DFT results

crystal, space group, method, cell volume per atom [Å3/atom], experimental value
Ag3La6N2, No. 139, DFT-r2SCAN, 27.8, -
PbTlLiF4, No. 11, DFT-r2SCAN, 17.1, -
Fe2EuP2, No. 139, DFT-r2SCAN, 16.6, -
GdYbSe3, Cmcm, r²SCAN+rVV10, 25.4, -
KTl2SnBr6, P21/c, r²SCAN+rVV10, 33.9, -
VO9H4P2, No. 130, r²SCAN+U, 9.9, "volume 10.01 Å³/atom (293 K, diffraction)"
C10H12N2O3S, No. 2, r²SCAN+rVV10, 9.4, -
PuU2Na3N6, No. 12, DFT-r2SCAN, 15.0, -